Formula	Symmetry	Case	experiment	Theory	Remark	V/N [A^3/atom]
Sn2S3Se	P3m1	+1% biaxial strain in the (0001) plane	-	PBE+D3(BJ)	-	23.6
ordered Ge0.5Sn0.5O2	F-43m	-	-	GGA-PBEsol	-	24.6
ordered In0.5Ga0.5N	P3m1	-	-	GGA-PBEsol	-	13.4
MgCdCu2O4 (magnesium cadmium copper oxide)	P4mm	-	-	rev-vdW-DF2	-	13.3
B2 AlCo	-	-	-	GGA-PBE	-	11.6
Cu3SbS3	R3c	-	Cu3SbS3 (I-43m): volume = 19.51 Å³/atom (diffraction)	PET-OMat-S+D3(BJ) (machine-learned potential)	-	17.2
SnAs2S4	Pnma	-	-	PET-MAD-S 1.6 (machine-learned potential)	-	23.9
Ta4InTe4Se4	F-43m	-	-	PET-MAD-S 1.6 (machine-learned potential)	-	26.7
2H-BaMnO3	P63/mmc	-2% biaxial strain in the (10-10) plane	unstrained BaMnO3 (P63/mmc): volume = 13.54 Å³/atom (diffraction)	SevenNet-0 (machine-learned potential)	not the ground state	14.0
HfTa2N3 (hafnium tantalum nitride)	P-3m1	-	-	GGA-PBEsol	-	10.8
SrFeCO2	P4/mmm	-1.5% uniaxial strain along [001]	-	GGA-PBEsol	-	11.4
TaIrSi2 (tantalum iridium silicide)	Pmn21	ε_biax = -1.5% in the (001) plane	-	GGA-PBE	-	14.3
Y2GaSn2As (yttrium gallium tin arsenide)	Amm2	-	-	MACE-MPA-0 (machine-learned potential)	-	23.9
indium arsenate	Cmcm	-	-	SevenNet-0 (machine-learned potential)	-	13.8
Ir11Ni	P-6m2	at 6 GPa	-	GGA-PBE	-	14.1
Si4GeC3	P-43m	-	-	PW91	-	13.1
actinium nitride	P63mc	ε_biax = -0.75% in the (0001) plane	-	PET-OMat-S (machine-learned potential)	-	25.1
ordered Ge1.5Si1.5N4	Pm	-	-	MACE-MPA-0 (machine-learned potential)	-	11.6
Ga3AsSb2	I-4m2	ε_biax = +3% in the (001) plane	-	LDA	-	26.7
Cu3Au-type PtCu3	-	P = 7.5 GPa	-	GGA-PBE	-	12.5
intermetallic NiIn2	I4/mmm	-	-	SevenNet-0 (machine-learned potential)	-	19.0
HfNbCN	P3m1	-	-	GGA-PBE	-	11.5
MoSSe	P-3m1	uniaxially strained by +1.5% along [0001]	-	LDA	-	18.3
Sr2RuSnO6	I4/m	+3% uniaxial strain along [110]	-	GGA-PBEsol	-	12.9
Pd4GeSi3	Pm	-1% biaxial strain in the (010) plane	-	SevenNet-l3i5 (machine-learned potential)	-	15.5
intermetallic FeNi	R-3m	-	FeNi (P4/mmm): volume = 11.49 Å³/atom (diffraction)	GGA-PBE	-	11.3
Cs3RbLi2In2I12	R3m	-	-	GGA-PBEsol	-	40.0
In3Al3N5P	P3m1	ε_biax = +0.8% in the (0001) plane	-	PET-OMAD-S (machine-learned potential)	-	14.1
nickel orthosilicate	Fd-3m	-	volume = 9.30 Å³/atom (293 K, diffraction)	GGA-PBEsol	-	9.2
PdNiTe2Se2	P2/m	-	-	PET-OMat-S (machine-learned potential)	-	21.9
RbNaPtI6 (rubidium sodium platinum iodide)	F-43m	-	-	GGA-PBEsol	-	37.3
YTiO3	R-3c	-	YTiO3 (Pnma): volume = 11.55 Å³/atom (293 K, diffraction)	GGA-PBEsol	-	11.3